Simulation summary

| formula | symmetry | case | measured | method | result |
|---|---|---|---|---|---|
| Ti3Ru2Ir | P4/mmm | - | - | DFT (r2SCAN) | lattice constant a 3.091 Å; lattice constant c 9.170 Å; density 10.20 g/cm³; mean distance to the nearest neighbour 2.656 Å |
| Mo2As3 | C2/m | uniaxial [001] strain of -2% | Mo2As3 (C2/m): b = 3.235, c = 9.643 Å (quoted from ICSD 43184, on the paper's own axes) | DFT (r2SCAN) | lattice constant a 13.21 Å; lattice constant b 3.319 Å; lattice constant c 9.470 Å; density 8.018 g/cm³; mean distance to the nearest neighbour 2.505 Å; shortest distance from As to its first shell of neighbours 2.468 Å |
| CuCrTe2 | R-3m | pressure: 6 GPa | - | DFT (PBEsol) | lattice constant a 3.567 Å; lattice constant c 23.71 Å; density 7.068 g/cm³; mean distance to the nearest neighbour 2.440 Å; shortest distance from Cu to its first shell of neighbours 2.392 Å; longest distance from Cu to its first shell of neighbours 2.392 Å |
| CaGe2O5 | P-1 | pressure: 6 GPa | CaGe2O5 (P-1): c = 6.862 Å (powder X-ray diffraction, on the paper's own axes); CaGe2O5 (phase not stated) at ambient pressure: density 4.86 g/cm³ | hybrid DFT (HSE06) | lattice constant a 5.330 Å; lattice constant b 5.495 Å; lattice constant c 6.792 Å; density 5.037 g/cm³; mean distance to the nearest neighbour 1.820 Å; longest distance from Ge to its first shell of neighbours 1.953 Å |
| NbV3O10 | P1 | pressure: 1.5 GPa | - | DFT (r2SCAN) | lattice constant a 5.403 Å; lattice constant b 5.402 Å; lattice constant c 6.247 Å; density 3.879 g/cm³; mean distance to the nearest neighbour 1.723 Å; shortest distance from V to its first shell of neighbours 1.598 Å |
| LaLuAl2O6 | P4/mmm | - | - | hybrid DFT (HSE06) | lattice constant a 5.263 Å; lattice constant c 3.707 Å; density 7.502 g/cm³; mean distance to the nearest neighbour 2.009 Å |
| B6NP5 | Pmm2 | (001) biaxial strain, ε = -3% | - | hybrid DFT (HSE06) | lattice constant a 3.011 Å; lattice constant b 9.041 Å; lattice constant c 4.426 Å; density 3.221 g/cm³; mean distance to the nearest neighbour 1.800 Å; shortest distance from B to its first shell of neighbours 1.585 Å |
| BaCaSnBiO6 | F-43m | - | - | DFT (r2SCAN) | lattice constant a 8.432 Å; density 6.660 g/cm³; mean distance to the nearest neighbour 2.245 Å; shortest distance from Ba to its first shell of neighbours 2.982 Å; longest distance from Ba to its first shell of neighbours 2.982 Å |
| Cr3S4 | R-3 | - | Cr3S4 (brezinaite, C2/m): density 4.12 g/cm³ | DFT (r2SCAN) | lattice constant a 8.764 Å; lattice constant c 10.17 Å; density 4.187 g/cm³; mean distance to the nearest neighbour 2.271 Å; shortest distance from Cr to its first shell of neighbours 2.262 Å; longest distance from Cr to its first shell of neighbours 2.977 Å |
| YRhH6 | R-3m | uniaxial [0001] strain of -3% | - | hybrid DFT (HSE06) | lattice constant a 4.438 Å; lattice constant c 11.23 Å; density 5.145 g/cm³; mean distance to the nearest neighbour 1.726 Å; shortest distance from H to its first shell of neighbours 1.626 Å; longest distance from H to its first shell of neighbours 1.626 Å |
| MnGe | P2_13 | - | a = 4.797 Å (cubic B20 (FeSi type), single crystal X-ray diffraction) | DFT (PBEsol) | lattice constant a 4.682 Å; density 8.256 g/cm³; mean distance to the nearest neighbour 2.386 Å |
| URh2Si2 | Fmmm | (110) biaxial strain, ε = +2.25% | - | DFT (PBEsol) | lattice constant a 5.556 Å; lattice constant b 5.741 Å; lattice constant c 10.21 Å; density 10.20 g/cm³; mean distance to the nearest neighbour 2.527 Å; shortest distance from Si to its first shell of neighbours 2.392 Å |